Measurements on unstrained CMn3Sn (cubic antiperovskite, Pm-3m) find a saturation moment per atom of 0.234 μB (powder, 5 K, SQUID magnetization).
Q: What does DFT (LDA) give for cubic CMn3Sn (Pm-3m, #221) (+2% isotropic strain within the (001) plane)?
A: The net magnetization is 0.67 μ_B/atom.

Q: What does DFT-PBEsol give for MnFe2Ni3 (C2/m) (-1.5% biaxial strain in the (100) plane, other dimensions held)?
A: The net magnetization is 1.41 μ_B/atom.

Q: What does DFT-PBEsol give for tetragonal Al3CoNiRu (P4mm, #99) (keeping the RuIrNiAl3 lattice)?
A: The net magnetization is 0.00 μ_B/atom.

Q: What does DFT-PBE give for tetragonal CuNi3 (I4/mmm, #139) (under uniaxial strain of -1.5% in the [110] direction)?
A: The net magnetization is 0.39 μ_B/atom.

Q: What does DFT-r2SCAN give for orthorhombic CsF3MnO (Pbam, #55)?
A: The net magnetization is 0.50 μ_B/atom.

Task: estimate the r²SCAN+rVV10 result for tetragonal C2Cr3Mn3Zn2 (P-4m2, #115) (-0.75% isotropic strain within the (110) plane).
Answer: net magnetization 1.57 μ_B/atom

Task: estimate the vdW-DF-cx result for CdCl2-type Cl2Co (under uniaxial strain of -0.8% in the [11-20] direction).
Answer: net magnetization 1.00 μ_B/atom

Q: What does DFT-PBEsol give for cubic Cu3MgO4 (P-43m, #215)?
A: The net magnetization is 0.28 μ_B/atom.

Task: estimate the DFT-PBEsol result for orthorhombic ClCrN2Zr (F222, #22) (keeping the VZrN2Cl lattice).
Answer: net magnetization 0.00 μ_B/atom

Q: What does DFT-PBEsol give for trigonal As2Cd3I2Mn (P3m1, #156) (under uniaxial strain of -1% in the [1-100] direction)?
A: The net magnetization is 0.62 μ_B/atom.

Task: estimate the DFT-HSE06 result for trigonal LaO6V2Y (P-3m1, #164) (AFM stacking of FM (0001) layers).
Answer: net magnetization 0.00 μ_B/atom

Task: estimate the DFT-PBEsol result for orthorhombic CoFe2Pd (Pmmm, #47).
Answer: net magnetization 1.84 μ_B/atom

Q: What does RPBE give for CoPd2Ni (P4/mmm) (+3% biaxial strain in the (110) plane)?
A: The net magnetization is 0.87 μ_B/atom.

Q: What does DFT (LDA) give for tetragonal FeMnNi3Pd3 (P4mm, #99)?
A: The net magnetization is 1.15 μ_B/atom.

Q: What does DFT-PBEsol give for rhombohedral F3V (R-3c, #167)?
A: The net magnetization is 0.50 μ_B/atom.

Task: estimate the DFT-r2SCAN result for tetragonal CrN2Zr (P4/mmm, #123).
Answer: net magnetization 0.77 μ_B/atom

Q: What does DFT (LDA) give for hexagonal CoGeW (P-62m, #189)?
A: The net magnetization is 0.00 μ_B/atom.

Q: What does DFT-PBEsol give for orthorhombic Fe2MnNi6Pd3 (Pmm2, #25)?
A: The net magnetization is 1.18 μ_B/atom.

Q: What does DFT-r2SCAN give for orthorhombic CaFeO4Sr2 (Pmmm, #47)?
A: The net magnetization is 0.49 μ_B/atom.

Q: What does PBE+U give for a 2D slab of O2V?
A: The net magnetization is 0.33 μ_B/atom.

Task: estimate the DFT-PBEsol result for 2H-BaMnO3 (P63/mmc) (remark: not the ground state).
Answer: net magnetization 0.60 μ_B/atom

Experimentally, Fe0.333Co0.333Ni0.333 (alloy, Fm-3m) has a saturation moment per atom of 1.702 μB (5 K, SQUID magnetometry).
Q: What does DFT-PBE give for FeCoNi (I4mm)?
A: The net magnetization is 1.64 μ_B/atom.

Q: What does PW91 give for orthorhombic FeMnNiPd (Pmmm, #47) (keeping the FePtPdNi lattice)?
A: The net magnetization is 1.90 μ_B/atom.

Q: What does DFT (LDA) give for high-temperature hexagonal Cl3CsCu?
A: The net magnetization is 0.20 μ_B/atom.

Q: What does DFT-PBEsol give for Co6Al2C (P4/mmm)?
A: The net magnetization is 0.44 μ_B/atom.

Task: estimate the r²SCAN+rVV10 result for orthorhombic F2GeNi2O4 (Pnma, #62).
Answer: net magnetization 0.22 μ_B/atom

Q: What does DFT-r2SCAN give for tetragonal CaF6MnRb2 (P4/mmm, #123)?
A: The net magnetization is 0.00 μ_B/atom.

Q: What does DFT-r2SCAN give for hexagonal Ni5Y (P6/mmm, #191)?
A: The net magnetization is 0.29 μ_B/atom.

Task: estimate the DFT (LDA) result for cubic Co3O4.
Answer: net magnetization 0.00 μ_B/atom

Q: What does DFT (LDA) give for orthorhombic Fe3Ga2Mn3 (Amm2, #38) (+3% isotropic strain within the (010) plane)?
A: The net magnetization is 1.10 μ_B/atom.

Experimentally, Fe (Im-3m) has a saturation moment per atom of 2.22 μB (from saturation magnetisation).
Task: estimate the DFT-PBE result for bcc Fe.
Answer: net magnetization 2.20 μ_B/atom

Q: What does DFT-PBEsol give for monoclinic CrNaO2 (C2/m, #12) (under uniaxial strain of +3% in the [001] direction)?
A: The net magnetization is 0.00 μ_B/atom.